DFT results

[PBE] hexagonal TaNbC2 [P-6m2, No. 187], biaxially strained by -0.8% in the (0001) plane: cell volume per atom = 13.0 Å³ per atom
[PBE] CuFeC2O6 [R-3], -1.5% biaxial strain in the (0001) plane: perpendicular strain ε⊥ along the (0001) normal = 1.600 %
[r²SCAN+rVV10] hexagonal Ga2SeS [P-6m2, No. 187] (remark: without LO-TO splitting): highest phonon wavenumber at q = 0 (without LO–TO splitting) = 352 cm-1 [expt.: GaSe0.5S0.5 (alloy, layered hexagonal, P63/mmc): highest zone-centre phonon = 340 cm⁻¹ (Raman spectroscopy)]
[SevenNet-0 (machine-learned potential)] tetragonal Pb3Zr2O7 [I4/mmm, No. 139]: formation enthalpy = -2.17 eV per atom